Lu2Be2CoAlO8 (P2_1/c, monoclinic), temperature: 300 / DFT (r2SCAN) / maximum directional lattice thermal conductivity at 300 K from the Boltzmann transport equation with r2SCAN: 14.69 W/(m·K) / lattice contribution to the thermal conductivity at 300 K (directional average, single isotope per element, r2SCAN + BTE): 13.09 W/(m·K) / Γ_4ph/Γ_total of heat-carrying phonons at 300 K (r2SCAN, BTE): 2.7 % / phonon mean free path at 50% cumulative lattice thermal conductivity at 300 K (BTE, r2SCAN): 99.9 nm / lattice thermal conductivity κ_a at 300 K from r2SCAN BTE calculations: 14.53 W/(m·K) / b-axis lattice thermal conductivity at 300 K from the Boltzmann transport equation with r2SCAN: 14.69 W/(m·K)
MgAl2SiAs4 (I-42m, tetragonal), temperature: 300 / DFT (r2SCAN) / maximum directional lattice thermal conductivity at 300 K from the Boltzmann transport equation with r2SCAN: 37.19 W/(m·K) / lattice contribution to the thermal conductivity at 300 K (directional average, single isotope per element, r2SCAN + BTE): 37.08 W/(m·K) / Γ_4ph/Γ_total of heat-carrying phonons at 300 K (r2SCAN, BTE): 11.1 % / phonon mean free path at 50% cumulative lattice thermal conductivity at 300 K (BTE, r2SCAN): 354.6 nm / lattice thermal conductivity κ_a at 300 K from r2SCAN BTE calculations: 36.62 W/(m·K) / b-axis lattice thermal conductivity at 300 K from the Boltzmann transport equation with r2SCAN: 36.62 W/(m·K)
CsAlSi7P2 (P2_1/m, monoclinic), temperature: 300 / DFT (r2SCAN) / maximum directional lattice thermal conductivity at 300 K from the Boltzmann transport equation with r2SCAN: 17.14 W/(m·K) / lattice contribution to the thermal conductivity at 300 K (directional average, single isotope per element, r2SCAN + BTE): 11.05 W/(m·K) / Γ_4ph/Γ_total of heat-carrying phonons at 300 K (r2SCAN, BTE): 6.8 % / phonon mean free path at 50% cumulative lattice thermal conductivity at 300 K (BTE, r2SCAN): 24.1 nm / lattice thermal conductivity κ_a at 300 K from r2SCAN BTE calculations: 13.76 W/(m·K) / b-axis lattice thermal conductivity at 300 K from the Boltzmann transport equation with r2SCAN: 17.14 W/(m·K)
β-Y2Si2O7 (C2/m, monoclinic), temperature: 300 / DFT (r2SCAN) / maximum directional lattice thermal conductivity at 300 K from the Boltzmann transport equation with r2SCAN: 10.87 W/(m·K) / lattice contribution to the thermal conductivity at 300 K (directional average, single isotope per element, r2SCAN + BTE): 8.53 W/(m·K) / Γ_4ph/Γ_total of heat-carrying phonons at 300 K (r2SCAN, BTE): 14.3 % / phonon mean free path at 50% cumulative lattice thermal conductivity at 300 K (BTE, r2SCAN): 40.6 nm / lattice thermal conductivity κ_a at 300 K from r2SCAN BTE calculations: 10.81 W/(m·K) / b-axis lattice thermal conductivity at 300 K from the Boltzmann transport equation with r2SCAN: 6.32 W/(m·K) [expt.: thermal conductivity = 6.3 W/(m K) (polycrystal, 295 K, steady-state thermoreflectance)]
ordered SiTe0.5S1.5 (P2_1, monoclinic) / r2SCAN+rVV10 / maximum directional lattice thermal conductivity at 300 K from the Boltzmann transport equation with r2SCAN: 5.04 W/(m·K)
MgCo2O4 (Fd-3m, cubic), temperature: 300 / DFT (r2SCAN) / maximum directional lattice thermal conductivity at 300 K from the Boltzmann transport equation with r2SCAN: 64.18 W/(m·K) / lattice contribution to the thermal conductivity at 300 K (directional average, single isotope per element, r2SCAN + BTE): 64.94 W/(m·K) / Γ_4ph/Γ_total of heat-carrying phonons at 300 K (r2SCAN, BTE): 2.1 % / phonon mean free path at 50% cumulative lattice thermal conductivity at 300 K (BTE, r2SCAN): 196.6 nm / lattice thermal conductivity κ_a at 300 K from r2SCAN BTE calculations: 64.18 W/(m·K) / b-axis lattice thermal conductivity at 300 K from the Boltzmann transport equation with r2SCAN: 64.18 W/(m·K)
ordered BeSn0.5Ge0.5P2 (I-4, tetragonal) / DFT (r2SCAN) / maximum directional lattice thermal conductivity at 300 K from the Boltzmann transport equation with r2SCAN: 41.44 W/(m·K)
monoclinic LaTaO4, temperature: 300 / DFT (r2SCAN) / maximum directional lattice thermal conductivity at 300 K from the Boltzmann transport equation with r2SCAN: 4.11 W/(m·K) / lattice contribution to the thermal conductivity at 300 K (directional average, single isotope per element, r2SCAN + BTE): 2.88 W/(m·K) / Γ_4ph/Γ_total of heat-carrying phonons at 300 K (r2SCAN, BTE): 8.6 % / phonon mean free path at 50% cumulative lattice thermal conductivity at 300 K (BTE, r2SCAN): 9.3 nm / lattice thermal conductivity κ_a at 300 K from r2SCAN BTE calculations: 1.90 W/(m·K) / b-axis lattice thermal conductivity at 300 K from the Boltzmann transport equation with r2SCAN: 2.68 W/(m·K)
CuBeAuSnTe4 (I-4), temperature: 300 / r2SCAN+rVV10 (remark: without scattering by electrons) / maximum directional lattice thermal conductivity at 300 K from the Boltzmann transport equation with r2SCAN: 1.75 W/(m·K) / lattice contribution to the thermal conductivity at 300 K (directional average, single isotope per element, r2SCAN + BTE): 1.65 W/(m·K) / lattice thermal conductivity κ_a at 300 K from r2SCAN BTE calculations: 1.75 W/(m·K) / b-axis lattice thermal conductivity at 300 K from the Boltzmann transport equation with r2SCAN: 1.75 W/(m·K) / lattice thermal conductivity along [001] at 300 K obtained by solving the BTE with r2SCAN force constants: 1.41 W/(m·K)
HgCd2ZnSe4 (I-42m) / r2SCAN+rVV10 / maximum directional lattice thermal conductivity at 300 K from the Boltzmann transport equation with r2SCAN: 1.45 W/(m·K)
CaHfNi2BiSb (P-4m2, tetragonal), temperature: 300 / DFT (r2SCAN) / maximum directional lattice thermal conductivity at 300 K from the Boltzmann transport equation with r2SCAN: 6.45 W/(m·K) / lattice contribution to the thermal conductivity at 300 K (directional average, single isotope per element, r2SCAN + BTE): 6.41 W/(m·K) / Γ_4ph/Γ_total of heat-carrying phonons at 300 K (r2SCAN, BTE): 4.2 % / phonon mean free path at 50% cumulative lattice thermal conductivity at 300 K (BTE, r2SCAN): 36.0 nm / lattice thermal conductivity κ_a at 300 K from r2SCAN BTE calculations: 6.45 W/(m·K) / b-axis lattice thermal conductivity at 300 K from the Boltzmann transport equation with r2SCAN: 6.45 W/(m·K)
marcasite-type RuTe2 (Pnnm), temperature: 300 / DFT (r2SCAN) / maximum directional lattice thermal conductivity at 300 K from the Boltzmann transport equation with r2SCAN: 26.45 W/(m·K) / lattice contribution to the thermal conductivity at 300 K (directional average, single isotope per element, r2SCAN + BTE): 26.90 W/(m·K) / Γ_4ph/Γ_total of heat-carrying phonons at 300 K (r2SCAN, BTE): 4.2 % / phonon mean free path at 50% cumulative lattice thermal conductivity at 300 K (BTE, r2SCAN): 72.6 nm / lattice thermal conductivity κ_a at 300 K from r2SCAN BTE calculations: 22.56 W/(m·K) / b-axis lattice thermal conductivity at 300 K from the Boltzmann transport equation with r2SCAN: 21.11 W/(m·K)
CuPt-ordered InAs0.5P0.5, temperature: 300 / DFT (r2SCAN) / maximum directional lattice thermal conductivity at 300 K from the Boltzmann transport equation with r2SCAN: 35.37 W/(m·K) / lattice contribution to the thermal conductivity at 300 K (directional average, single isotope per element, r2SCAN + BTE): 35.38 W/(m·K) / Γ_4ph/Γ_total of heat-carrying phonons (r2SCAN, 300 K): 27 % / phonon mean free path at 50% cumulative lattice thermal conductivity at 300 K (BTE, r2SCAN): 885.8 nm / lattice thermal conductivity κ_a at 300 K from r2SCAN BTE calculations: 35.37 W/(m·K) / b-axis lattice thermal conductivity at 300 K from the Boltzmann transport equation with r2SCAN: 35.37 W/(m·K)
SnS (P2_13, cubic), temperature: 300 / r2SCAN+rVV10 / maximum directional lattice thermal conductivity at 300 K from the Boltzmann transport equation with r2SCAN: 2.50 W/(m·K) / lattice contribution to the thermal conductivity at 300 K (directional average, single isotope per element, r2SCAN + BTE): 2.53 W/(m·K) / Γ_4ph/Γ_total of heat-carrying phonons at 300 K (r2SCAN, BTE): 4.8 % / phonon mean free path at 50% cumulative lattice thermal conductivity at 300 K (BTE, r2SCAN): 19.3 nm / lattice thermal conductivity κ_a at 300 K from r2SCAN BTE calculations: 2.50 W/(m·K) / b-axis lattice thermal conductivity at 300 K from the Boltzmann transport equation with r2SCAN: 2.50 W/(m·K) [expt.: SnS (Pnma): thermal conductivity = 1.23 W/(m K) (polycrystal, 295 K, less the electrons' part, laser flash)]
BeGe2Si3As2 (P-4m2), temperature: 300 / DFT (r2SCAN) / maximum directional lattice thermal conductivity at 300 K from the Boltzmann transport equation with r2SCAN: 100.75 W/(m·K) / lattice contribution to the thermal conductivity at 300 K (directional average, single isotope per element, r2SCAN + BTE): 110.38 W/(m·K) / Γ_4ph/Γ_total of heat-carrying phonons at 300 K (r2SCAN, BTE): 9.0 % / phonon mean free path at 50% cumulative lattice thermal conductivity at 300 K (BTE, r2SCAN): 329.9 nm / lattice thermal conductivity κ_a at 300 K from r2SCAN BTE calculations: 100.75 W/(m·K) / b-axis lattice thermal conductivity at 300 K from the Boltzmann transport equation with r2SCAN: 100.75 W/(m·K)
Ag2GeTe3 (Cmc21), temperature: 300 / r2SCAN+rVV10 / maximum directional lattice thermal conductivity at 300 K from the Boltzmann transport equation with r2SCAN: 0.50 W/(m·K) / lattice contribution to the thermal conductivity at 300 K (directional average, single isotope per element, r2SCAN + BTE): 0.49 W/(m·K) / Γ_4ph/Γ_total of heat-carrying phonons at 300 K (r2SCAN, BTE): 28.4 % / phonon mean free path at 50% cumulative lattice thermal conductivity at 300 K (BTE, r2SCAN): 7.6 nm / lattice thermal conductivity κ_a at 300 K from r2SCAN BTE calculations: 0.49 W/(m·K) / b-axis lattice thermal conductivity at 300 K from the Boltzmann transport equation with r2SCAN: 0.47 W/(m·K)
Cs2PbGe (C2), temperature: 300 / r2SCAN+rVV10 / maximum directional lattice thermal conductivity at 300 K from the Boltzmann transport equation with r2SCAN: 0.23 W/(m·K) / lattice contribution to the thermal conductivity at 300 K (directional average, single isotope per element, r2SCAN + BTE): 0.21 W/(m·K) / Γ_4ph/Γ_total of heat-carrying phonons at 300 K (r2SCAN, BTE): 13.4 % / phonon mean free path at 50% cumulative lattice thermal conductivity at 300 K (BTE, r2SCAN): 11.5 nm / lattice thermal conductivity κ_a at 300 K from r2SCAN BTE calculations: 0.19 W/(m·K) / b-axis lattice thermal conductivity at 300 K from the Boltzmann transport equation with r2SCAN: 0.21 W/(m·K)
VW6O12 (R3), temperature: 300, grain: 50 / DFT (r2SCAN) (remark: without scattering by spins) / maximum directional lattice thermal conductivity at 300 K from the Boltzmann transport equation with r2SCAN: 20.30 W/(m·K) / lattice contribution to the thermal conductivity at 300 K (directional average, single isotope per element, r2SCAN + BTE): 14.24 W/(m·K) / lattice thermal conductivity κ_a at 300 K from r2SCAN BTE calculations: 11.13 W/(m·K) / b-axis lattice thermal conductivity at 300 K from the Boltzmann transport equation with r2SCAN: 11.13 W/(m·K) / lattice thermal conductivity along [001] at 300 K obtained by solving the BTE with r2SCAN force constants: 20.30 W/(m·K)
Sc2HfO5 (C2/c, monoclinic), temperature: 300 / DFT (r2SCAN) / maximum directional lattice thermal conductivity at 300 K from the Boltzmann transport equation with r2SCAN: 9.56 W/(m·K) / lattice contribution to the thermal conductivity at 300 K (directional average, single isotope per element, r2SCAN + BTE): 8.01 W/(m·K) / Γ_4ph/Γ_total of heat-carrying phonons at 300 K (r2SCAN, BTE): 3.6 % / phonon mean free path at 50% cumulative lattice thermal conductivity at 300 K (BTE, r2SCAN): 55.8 nm / lattice thermal conductivity κ_a at 300 K from r2SCAN BTE calculations: 7.47 W/(m·K) / b-axis lattice thermal conductivity at 300 K from the Boltzmann transport equation with r2SCAN: 7.06 W/(m·K)
Ga2Te3 (Cc, monoclinic), temperature: 300 / r2SCAN+rVV10 / maximum directional lattice thermal conductivity at 300 K from the Boltzmann transport equation with r2SCAN: 3.89 W/(m·K) / lattice contribution to the thermal conductivity at 300 K (directional average, single isotope per element, r2SCAN + BTE): 3.36 W/(m·K) / Γ_4ph/Γ_total of heat-carrying phonons at 300 K (r2SCAN, BTE): 11.6 % / phonon mean free path at 50% cumulative lattice thermal conductivity at 300 K (BTE, r2SCAN): 70.4 nm / lattice thermal conductivity κ_a at 300 K from r2SCAN BTE calculations: 3.55 W/(m·K) / b-axis lattice thermal conductivity at 300 K from the Boltzmann transport equation with r2SCAN: 2.55 W/(m·K) [expt.: Ga2Te3 (defect zinc blende, F-43m): thermal conductivity = 0.469 W/(m K) (lattice part)]
ordered AgIn0.5Al0.5O2 (P-3m1, trigonal) / DFT (r2SCAN) / maximum directional lattice thermal conductivity at 300 K from the Boltzmann transport equation with r2SCAN: 18.01 W/(m·K) / fraction of bulk lattice thermal conductivity retained at a grain size of 50 nm at 300 K (r2SCAN): 53 %
K3AgAl4O8 (P21) / r2SCAN+rVV10 / maximum directional lattice thermal conductivity at 300 K from the Boltzmann transport equation with r2SCAN: 1.53 W/(m·K)
CsKPdC2 (P3m1, trigonal), temperature: 300 / DFT (r2SCAN) / maximum directional lattice thermal conductivity at 300 K from the Boltzmann transport equation with r2SCAN: 8.17 W/(m·K) / lattice contribution to the thermal conductivity at 300 K (directional average, single isotope per element, r2SCAN + BTE): 3.25 W/(m·K) / Γ_4ph/Γ_total of heat-carrying phonons at 300 K (r2SCAN, BTE): 19.7 % / phonon mean free path at 50% cumulative lattice thermal conductivity at 300 K (BTE, r2SCAN): 10.8 nm / lattice thermal conductivity κ_a at 300 K from r2SCAN BTE calculations: 0.71 W/(m·K) / b-axis lattice thermal conductivity at 300 K from the Boltzmann transport equation with r2SCAN: 0.71 W/(m·K)
half-Heusler TiNiSi, temperature: 300 / DFT (r2SCAN) / maximum directional lattice thermal conductivity at 300 K from the Boltzmann transport equation with r2SCAN: 38.04 W/(m·K) / lattice contribution to the thermal conductivity at 300 K (directional average, single isotope per element, r2SCAN + BTE): 44.80 W/(m·K) / Γ_4ph/Γ_total of heat-carrying phonons at 300 K (r2SCAN, BTE): 3.5 % / phonon mean free path at 50% cumulative lattice thermal conductivity at 300 K (BTE, r2SCAN): 54.2 nm / lattice thermal conductivity κ_a at 300 K from r2SCAN BTE calculations: 38.04 W/(m·K) / b-axis lattice thermal conductivity at 300 K from the Boltzmann transport equation with r2SCAN: 38.04 W/(m·K)
AlP (P42/mnm), temperature: 300 / r2SCAN+rVV10 / maximum directional lattice thermal conductivity at 300 K from the Boltzmann transport equation with r2SCAN: 67.14 W/(m·K) / lattice contribution to the thermal conductivity at 300 K (directional average, single isotope per element, r2SCAN + BTE): 51.39 W/(m·K) / Γ_4ph/Γ_total of heat-carrying phonons at 300 K (r2SCAN, BTE): 9.0 % / phonon mean free path at 50% cumulative lattice thermal conductivity at 300 K (BTE, r2SCAN): 143.3 nm / lattice thermal conductivity κ_a at 300 K from r2SCAN BTE calculations: 43.51 W/(m·K) / b-axis lattice thermal conductivity at 300 K from the Boltzmann transport equation with r2SCAN: 43.51 W/(m·K) [expt.: AlP (zincblende, F-43m): thermal conductivity = 0.9 W/(cm K)]
HfAl4C4 (P6_3mc, hexagonal), temperature: 300 / DFT (r2SCAN) / maximum directional lattice thermal conductivity at 300 K from the Boltzmann transport equation with r2SCAN: 23.30 W/(m·K) / lattice contribution to the thermal conductivity at 300 K (directional average, single isotope per element, r2SCAN + BTE): 18.24 W/(m·K) / Γ_4ph/Γ_total of heat-carrying phonons at 300 K (r2SCAN, BTE): 3.4 % / phonon mean free path at 50% cumulative lattice thermal conductivity at 300 K (BTE, r2SCAN): 29.6 nm / lattice thermal conductivity κ_a at 300 K from r2SCAN BTE calculations: 23.30 W/(m·K) / b-axis lattice thermal conductivity at 300 K from the Boltzmann transport equation with r2SCAN: 23.30 W/(m·K)
half-Heusler TiPtGe, temperature: 300 / DFT (r2SCAN) / maximum directional lattice thermal conductivity at 300 K from the Boltzmann transport equation with r2SCAN: 27.16 W/(m·K) / lattice contribution to the thermal conductivity at 300 K (directional average, single isotope per element, r2SCAN + BTE): 28.11 W/(m·K) / Γ_4ph/Γ_total of heat-carrying phonons at 300 K (r2SCAN, BTE): 3.1 % / phonon mean free path at 50% cumulative lattice thermal conductivity at 300 K (BTE, r2SCAN): 160.7 nm / lattice thermal conductivity κ_a at 300 K from r2SCAN BTE calculations: 27.16 W/(m·K) / b-axis lattice thermal conductivity at 300 K from the Boltzmann transport equation with r2SCAN: 27.16 W/(m·K)
Rb4Pt3S5 (P63/mcm), temperature: 300 / DFT (r2SCAN) / maximum directional lattice thermal conductivity at 300 K from the Boltzmann transport equation with r2SCAN: 0.84 W/(m·K) / lattice contribution to the thermal conductivity at 300 K (directional average, single isotope per element, r2SCAN + BTE): 0.73 W/(m·K) / Γ_4ph/Γ_total of heat-carrying phonons at 300 K (r2SCAN, BTE): 10.4 % / phonon mean free path at 50% cumulative lattice thermal conductivity at 300 K (BTE, r2SCAN): 19.0 nm / lattice thermal conductivity κ_a at 300 K from r2SCAN BTE calculations: 0.84 W/(m·K) / b-axis lattice thermal conductivity at 300 K from the Boltzmann transport equation with r2SCAN: 0.84 W/(m·K)
Mg2GaSbN4 (I-42m, tetragonal), temperature: 300 / DFT (r2SCAN) / maximum directional lattice thermal conductivity at 300 K from the Boltzmann transport equation with r2SCAN: 78.73 W/(m·K) / lattice contribution to the thermal conductivity at 300 K (directional average, single isotope per element, r2SCAN + BTE): 79.51 W/(m·K) / Γ_4ph/Γ_total of heat-carrying phonons at 300 K (r2SCAN, BTE): 2.6 % / phonon mean free path at 50% cumulative lattice thermal conductivity at 300 K (BTE, r2SCAN): 239.7 nm / lattice thermal conductivity κ_a at 300 K from r2SCAN BTE calculations: 78.73 W/(m·K) / b-axis lattice thermal conductivity at 300 K from the Boltzmann transport equation with r2SCAN: 78.73 W/(m·K)
pyrite-type SnO2 (Pa-3) / DFT (r2SCAN) / maximum directional lattice thermal conductivity at 300 K from the Boltzmann transport equation with r2SCAN: 19.92 W/(m·K)
Lu2WO6 (P2/c, monoclinic), temperature: 300 / DFT (r2SCAN) / maximum directional lattice thermal conductivity at 300 K from the Boltzmann transport equation with r2SCAN: 5.75 W/(m·K) / lattice contribution to the thermal conductivity at 300 K (directional average, single isotope per element, r2SCAN + BTE): 5.24 W/(m·K) / Γ_4ph/Γ_total of heat-carrying phonons at 300 K (r2SCAN, BTE): 4.5 % / phonon mean free path at 50% cumulative lattice thermal conductivity at 300 K (BTE, r2SCAN): 59.2 nm / lattice thermal conductivity κ_a at 300 K from r2SCAN BTE calculations: 4.97 W/(m·K) / b-axis lattice thermal conductivity at 300 K from the Boltzmann transport equation with r2SCAN: 5.75 W/(m·K)
Cs2ZnGeTe4 (C2/c, monoclinic), temperature: 300 / r2SCAN+rVV10 / maximum directional lattice thermal conductivity at 300 K from the Boltzmann transport equation with r2SCAN: 0.37 W/(m·K) / lattice contribution to the thermal conductivity at 300 K (directional average, single isotope per element, r2SCAN + BTE): 0.31 W/(m·K) / Γ_4ph/Γ_total of heat-carrying phonons at 300 K (r2SCAN, BTE): 16.5 % / phonon mean free path at 50% cumulative lattice thermal conductivity at 300 K (BTE, r2SCAN): 10.4 nm / lattice thermal conductivity κ_a at 300 K from r2SCAN BTE calculations: 0.37 W/(m·K) / b-axis lattice thermal conductivity at 300 K from the Boltzmann transport equation with r2SCAN: 0.35 W/(m·K)